[r²SCAN] Mg2GeN2(210) (P4_2/mbc): surface formation energy = 1.2 J/m2
[an optimally tuned hybrid (PBE-based, with a spin-orbit correction)] rocksalt BaO (Fm-3m): calculated difference between the minimum direct gap and the fundamental gap with the optimally tuned hybrid functional = 0.00 eV
[r²SCAN] Cu4Zn3Ga2 intermetallic (R-3m), (11-20) surface: surface formation energy = 1.2 J/m2
[r²SCAN] D03 Fe3Al: E_form of the lowest-energy stoichiometric antisite pair = -0.26 eV
[r²SCAN] ScAlCO (P6_3mc): atomic volume = 12 Å3/atom [experimental value: ScAlCO (R-3m): volume 11.55 Å³/atom (293 K, diffraction)]
[HSE06 with spin-orbit coupling where it matters, at 300 K] zinc indium tin oxide (ZnIn2SnO6) (R3): HSE06 electron DOS mass = 0.22 m₀
[the study of doping limits (r2SCAN, against HSE06's band edges)] Ga2SbP (I-42d): n-type doping limit below the conduction band minimum = 0.08 eV, p-type doping limit above the VBM = -0.76 eV, lower of the n-type and p-type doping limits = -0.76 eV
[r2SCAN+rVV10] Sc2Ge2O7 (P2_1/m): ρ = 4.43 g cm⁻³, energy above the lowest-energy combination of other phases = 104 meV atom⁻¹, E_coh = 6.06 eV/atom